{"compound": "In4Cu4Se5S3", "space_group": "Imm2", "method": "HSE06 hybrid DFT", "E_onset (α = 10 μm⁻¹) [eV]": 2.135, "reflectivity R(λ = 589 nm) [%]": 26.36, "589 nm refractive index": 3.038, "k (589 nm)": 0.446, "193 nm refractive index": 2.580, "k (193 nm)": 1.838}
{"compound": "La3MoW2N6", "space_group": "C2/m", "method": "DFT (PBEsol)", "remark": "doubtful: it relaxed to a cell whose proportions differ from the given one's by over 8%", "volume per atom [Å³ per atom]": 14.0}
{"compound": "Y8AuGe5", "space_group": "I-4", "system": "neutral Au-on-Ge antisite (site 1 of 2), 28-atom cell", "method": "r²SCAN+SOC", "density of states N(E) averaged over approximately EF ± 0.4 eV [states/eV per atom]": 0.596}
{"compound": "Al2In2CaSrTe4Se4", "space_group": "P2", "method": "r2SCAN meta-GGA", "volume per atom [Å³ per atom]": 31.6}
{"compound": "Mn2HfMg3N6", "space_group": "C2/m", "method": "SevenNet-l3i5 (machine-learned potential)", "remark": "not the ground state", "bulk modulus B0 [GPa]": 207}
{"compound": "Mo3B2", "space_group": "P4/mbm", "system": "Pd substituting for Mo (6-fold site), 1 in 18", "method": "r2SCAN meta-GGA", "a [Å]": 6.020, "cell parameter along the c axis [Å]": 3.145, "average distance from the dopant site to its 6 nearest neighbors [Å]": 2.383, "lattice volume change on a per-atom basis [%]": 0.308}
{"compound": "ScYSb2", "system": "(001)-oriented film, roughly 8 Å in thickness, a {110} face of the cubic parent, outermost antimony substituted with arsenic", "method": "rMS-RPBEl", "ionization potential [eV]": 3.54}
{"compound": "YMg5(10-10) slab", "space_group": "R32", "system": "thickness t = 8.0 Å", "method": "mTASK", "density of states N(E) averaged over approximately EF ± 0.2 eV [states/eV per atom]": 0.522}
{"compound": "PdIrSr2O6", "space_group": "P-1", "method": "r2SCAN meta-GGA", "a [Å]": 5.055, "b-axis lattice constant [Å]": 5.389, "cell parameter along the c axis [Å]": 5.926}
{"compound": "InRh2Ta2", "space_group": "I4/mmm", "method": "DFT-LDA", "density of states N(E) averaged over approximately EF ± 0.2 eV [states/eV per atom]": 0.727}
{"compound": "monoclinic ZrO2", "space_group": "P21/c", "system": "W substituting for Zr, 1 in 8", "method": "DFT (PBEsol)", "remark": "doubtful: differences from other cells or methods may come from unequal k-meshes, smearings or other settings", "maximum local spin moment [Bohr magnetons]": 0.916}
{"compound": "Zr2ScN3(10-10) slab", "space_group": "P-3m1", "system": "thickness t = 5.5 Å", "method": "HSE06 hybrid DFT", "density of states N(E) averaged over approximately EF ± 0.2 eV [states/eV per atom]": 0.346}
{"compound": "zirconium monosulfide", "space_group": "P4/nmm", "system": "Hf on the Zr site (HfZr), site fraction 1/16", "method": "HSE06 hybrid DFT", "energy of substitution [eV]": 0.51}
{"compound": "Nb2Mo2O11", "space_group": "R-3m", "system": "sheet, 1 layer", "method": "HSE06+D3", "cleaving energy [J/m^2]": 0.40}
{"compound": "Ga2Ca8Si(110) slab", "space_group": "C2/m", "system": "thickness t = 9.9 Å", "method": "HSE06 hybrid DFT", "remark": "doubtful: it includes the strain energy of another functional's geometry", "γ_surf [J/m^2]": 0.69}
{"compound": "Hf3MnIr2", "space_group": "P4/mmm", "system": "(110) surface, 4.6 Å film", "method": "PBEsol+SOC", "work function [eV]": 4.09}
{"compound": "VKS2O8", "space_group": "R-3", "system": "neutral S-site vacancy (v_S), supercell size: 36 atoms", "method": "r²SCANh", "remark": "doubtful: the moment doesn't fit the electron count, so bands are partly filled on this k-mesh", "calculated largest energy gap near the Fermi level [eV]": 1.575, "calculated HOMO-LUMO gap [eV]": 0.000, "total magnetic moment per cell [Bohr magnetons]": 3.5, "maximum local spin moment [Bohr magnetons]": 1.669}
{"compound": "NiY2N2", "space_group": "I4/mmm", "system": "Co on the Ni site (CoNi), site fraction 1/5", "method": "DFT (PBEsol)", "density of states N(E) averaged over approximately EF ± 0.4 eV [states/eV per atom]": 0.359, "spin polarization P close to the Fermi level [%]": -22.35, "total magnetic moment per cell [Bohr magnetons]": 1.231, "maximum local spin moment [Bohr magnetons]": 1.133}
{"compound": "AgAu2Nb(110) slab", "space_group": "P4/mmm", "system": "thickness t = 6.1 Å", "method": "DFT-LDA", "density of states N(E) averaged over approximately EF ± 0.2 eV [states/eV per atom]": 0.643}
{"compound": "CrLa2O6(001) slab", "space_group": "C2/c", "system": "thickness t = 12.0 Å", "experiment": "bulk CrLa2O6 (C2/c): band gap 2.39 eV (powder, diffuse reflectance absorption edge)", "method": "optB88-vdW", "calculated Eg^dir [eV]": 2.082}
{"compound": "In4PAsSb2", "space_group": "P-4m2", "system": "Pb on the In site (PbIn) (next to 2 P and 2 Sb), site fraction 1/16", "method": "r²SCAN+rVV10", "calculated HOMO-LUMO gap [eV]": 0.000}
{"compound": "Pd4ZrCa3(110) slab", "space_group": "P4/mmm", "system": "thickness t = 4.8 Å", "method": "r2SCAN meta-GGA", "γ_surf [J/m^2]": 0.85}
{"compound": "Y3Fe2B2N3", "space_group": "I4/mmm", "method": "DFT (PBEsol)", "volume per atom [Å³ per atom]": 11.8}
{"compound": "SnGe4S4Te(11-20) slab", "space_group": "R3m", "system": "thickness t = 7.8 Å", "method": "DFT (PBEsol)", "avg. NN distance rNN [Å]": 2.493, "extent of the slab's atomic coordinates along the surface normal [Å]": 6.505, "minimum atomic pair distance r_min [Å]": 2.394}